DFT results

GaB5P6 in P3m1, -1.5% biaxial strain in the (10-10) plane / r²SCAN / density of states within about 0.4 eV of the Fermi energy: 0.068 states/eV per atom / energy relative to the unstrained structure: 7.035 meV per atom / mean biaxial stress (tension positive): -5.998 GPa
HfTi2PdNi3P4 in Pm, +1% biaxial strain in the (001) plane / r²SCAN / longest Pd bond length in the first coordination shell: 3.034 Å / ε_⊥ (normal to the (001) plane): -0.739 %
FeNi9Cu2 in P4/mmm / PET-OMat-S (machine-learned potential) / ΔE_f: 0.0 eV/atom
Ta2W3Al2 in R-3m / optB88-vdW (remark: doubtful: it includes the strain energy of another functional's geometry) / ΔE_f: 0.0 eV/atom
Y4AsSb3 in Cmmm / PBEsol / ΔE_f: -1.3 eV/atom
C13H6Cl2N3O2 in P2_1/c, -1.5% biaxial strain parallel to (001) / r2SCAN+D3(BJ) / atomic volume: 12 Å³/atom [lab value: unstrained C13H6Cl2N3O2 (P21/c): volume 12.42 Å³/atom (293 K, diffraction)]
MgCu2SnS4 in I-42m / WC / atomic volume: 21 Å³/atom
TaW4Cr4 in I4/mmm, P = 9 GPa / HSE06 / atomic volume: 14 Å³/atom
Ba2Al2O5 in P4/mmm / HSE06 / calculated minimum direct band gap: 2.688 eV / Hill-averaged shear modulus G_H: 77.40 GPa / isotropic Young's modulus in the Voigt–Reuss–Hill (VRH) scheme: 196.5 GPa / c11: 208.9 GPa / c12: 159.0 GPa / c13: 70.30 GPa
CuCr2S4 in I41/amd / PBEsol / magnetic moment: 0.7 μB per atom [lab value: CuCr2S4 (spinel, Fd-3m): saturation moment per atom 0.71 μB (approximate value)]
MgZn3Se4 in Cc / r2SCAN+D3(BJ)-ATM / atomic volume: 23 Å³/atom
VMo4S4Se6 in P3m1, with the lattice vectors of VSn4S4Se6 / LDA / magnetic moment: 0.1 μB per atom